Calculated properties

When AuIn2 (Fm-3m) is measured, the band gap is 0 eV (a metal, no gap). We ran HSE12s on AuIn2 intermetallic [P6_3/mmc] and found that its computed energy band gap is 0.00 eV. We ran SCAN on lanthanum yttrium tantalum oxide (LaYTa2O8) [P2] (superlattice, 1/1 stacking) and found that its computed energy band gap is 4.46 eV.